First-principles data

* Ru8PbB9 [Cc], middle pair: MACE-MPA-0 (machine-learned potential) (remark: doubtful: the cell, or its vacuum, may be too small for this result) energy change ΔE on forming the pair from isolated defects 0.684 eV
* Sr3YAu4Al4 [Pm]: MACE-MPA-0 (machine-learned potential) cell volume per atom 23.4 Å³ per atom
* Ca3PdZn8 [C2/m], (100) surface, 13.1 Å film: hybrid DFT (HSE06) (remark: doubtful: it includes the strain energy of another functional's geometry) surface energy γ 0.79 J/m^2
* MgAl2O4 [Cmcm], Sb substituting for Mg, 1 in 10: DD-r2SCANH theoretical E_LUMO − E_HOMO 3.570 eV, total spin moment per cell 1 μB, highest spin moment of any atom 0.213 μB
* Ca3RhGa3Ge2(10-10) slab [P-62m], 5.9 Å slab: PET-OMAD-S (machine-learned potential) surface energy γ 0.98 J/m^2
* V4Ru8GaSi3 [Pmmm]: HLE17 theoretical band gap 0.00 eV
* MgZr6Sn [P-6m2], Sc_{Zr} (site 1 of 2), 1-in-18 replacement: DFT (PBEsol) substitution energy 0.05 eV
* Au [R-3m]: rev-vdW-DF2 density of states within about 0.2 eV of the Fermi energy 0.299 states/eV per atom, mean Fermi speed 12.53 10⁵ m/s
* Pd2Sn [Pnma]: PET-MAD-S 1.6 (machine-learned potential) formation energy from the elements -0.53 eV atom⁻¹
* Ba2Cu3O5 [Immm], (010) surface, 7.9 Å film: r2SCAN+rVV10 WF 3.88 eV
* Ga3AlP3Sb [Amm2], Sn_{Al}, 1-in-4 replacement: DFT (r2SCAN) lattice constant a 4.004 angstrom, lattice parameter b 8.068 angstrom, c-axis lattice parameter 11.32 angstrom, average distance from the dopant site to its 4 nearest neighbors 2.605 angstrom, relative change in volume per atom 2.072 %
* Ca2CdSb2 [Cmc21]: DFT (PBEsol) cell volume per atom 28.5 Å³ per atom [experiment: Ca2CdSb2 (Pnma): volume = 29.25 Å³/atom (120 K, diffraction)]